compound, symmetry, system, theory, remark, result, measured
tetragonal CaGeP2, "I-42d, tetragonal", -, SCAN0, -, computed E_g (direct) 3.114 eV, -
rhombohedral MgSnBr6, "R-3, rhombohedral", +3% biaxial (0001) strain at constant perpendicular cell length, GW (G₀W₀@HSE06), -, computed E_g (direct) 3.158 eV, -
hexagonal Rb2Ga2SiGe, "P-6m2, hexagonal", +3% biaxial (0001) strain at constant perpendicular cell length, B1WC, -, computed E_g (direct) 0.495 eV, -
rhombohedral Ge4SSeTe2, "R3m, rhombohedral", P = 1.5 GPa, HISS, -, computed E_g (direct) 0.981 eV, -
monoclinic BaBeSnO4, "Cm, monoclinic", -, SCAN, -, computed E_g (direct) 3.386 eV, -
Si2GeSn, Cm, -0.5% uniaxial strain along [010], DFT-HSE06, -, computed E_g (direct) 0.631 eV; strain-induced change in total energy 0.237 meV per atom; longitudinal stress in uniaxial tension (+) or compression (−) -0.616 GPa, -
tetragonal HgCaC4N4S4, "I-4, tetragonal", -, DD-r²SCANH, -, computed E_g (direct) 4.731 eV, -
orthorhombic ordered AgBr0.25Cl0.75, "Amm2, orthorhombic", -, M05-2X, -, computed E_g (direct) 5.241 eV, -
monoclinic TiSe2I2, "C2/m, monoclinic", -, HSE06+D3, -, computed E_g (direct) 1.715 eV, -
PtZnC4N4, P42/mcm, -, DFT-HSE06, -, computed E_g (direct) 5.583 eV, -
trigonal Ga2Al4P3As3, "P3m1, trigonal", -, DFT-r2SCAN, -, computed E_g (direct) 1.788 eV, -
CaSnO3, R-3, -1% uniaxial strain along [11-20], DFT-r2SCAN, -, computed E_g (direct) 4.109 eV, -
orthorhombic GeO2, "Pna21, orthorhombic", -, HSEsol, -, computed E_g (direct) 5.650 eV, "GeO2 (rutile, P42/mnm): band gap = 4.68 eV"
gamma′-GaSe, -, -3% equibiaxial strain in (0001), HSE06+D3, -, computed E_g (direct) 2.560 eV; strain-induced change in total energy 17.64 meV per atom; direction-averaged in-plane stress σ_ip (positive for tension) -4.106 GPa, "unstrained GaSe (P-6m2): smallest direct gap = 2.13 eV (10 K, quoted from Cingolani 1988)"
monoclinic MgP4, "P21/c, monoclinic", -, revTPSS, -, computed E_g (direct) 0.781 eV, -
rhombohedral KCuF2, "R-3m, rhombohedral", -, GW (G₀W₀@HSE06), -, computed E_g (direct) 6.566 eV, -
tetragonal BeHg4S5, "I-4, tetragonal", -, DFT-HSE06, -, computed E_g (direct) 1.189 eV, -
orthorhombic Ga3AlP2Sb2, "Pmm2, orthorhombic", -, DFT-r2SCAN, -, computed E_g (direct) 0.623 eV, -
orthorhombic ordered Sn0.25Si0.75, "Imm2, orthorhombic", +1.6% uniaxial strain parallel to [001], DFT (LDA), doubtful: the gap is so narrow that the bands may be crossed or inverted, computed E_g (direct) 0.059 eV, -
tetragonal ordered AlAs0.5Sb0.5, "I-42d, tetragonal", +2.4% equibiaxial strain in (001), DD-r²SCANH, -, computed E_g (direct) 1.673 eV, -
orthorhombic GeGa2O4, "Ama2, orthorhombic", +1% equibiaxial strain in (010), HSE12, -, computed E_g (direct) 5.101 eV, -
Cs2SrOsO6, Fm-3m, -, DD-r²SCANH, -, computed E_g (direct) 3.038 eV, -
spinel CdIn2O4, "Fd-3m, cubic", -, DFT (LDA), -, computed E_g (direct) 0.991 eV, -
trigonal NaInSe2, "P-3m1, trigonal", -2% equibiaxial strain in (0001), HISS, -, computed E_g (direct) 2.550 eV, -
monoclinic Ag2In2SeS3, "C2, monoclinic", +1.5% equibiaxial strain in (001), GW (G₀W₀@PBE), -, computed E_g (direct) 0.977 eV, -
rhombohedral Mg5SSeTe3, "R3m, rhombohedral", -0.8% uniaxial strain parallel to [0001], evGW0@r²SCAN, -, computed E_g (direct) 3.283 eV, -
monoclinic HgPtCl6, "C2/m, monoclinic", +1.5% uniaxial strain parallel to [001], TASK, -, computed E_g (direct) 1.902 eV, -
tetragonal HfO2, -, +1% uniaxial strain parallel to [110], DD-r²SCANH+SOC, -, computed E_g (direct) 7.166 eV, unstrained HfO2 (phase not stated): smallest direct gap = 5.9 eV
Sn3HfO8, C2/m, -, HSE03+SOC, -, computed E_g (direct) 3.525 eV, -
ScAlN2, R3m, "+3% uniaxial strain along [0001], other dimensions held", DFT-HSE06, -, computed E_g (direct) 4.433 eV, -
monoclinic Fr2CsK3I6, "C2/m, monoclinic", -, HSEsol+SOC, -, computed E_g (direct) 4.184 eV, -
CdSiN2, I-42d, -, BLYP+D3(BJ), -, computed E_g (direct) 2.417 eV, -